Y3Au7Sn3 (P63/m): theory against experiment

Volume: measured: 20.77 Å³/atom (293 K, diffraction) | calculated: r2SCAN 21.26 Å³/atom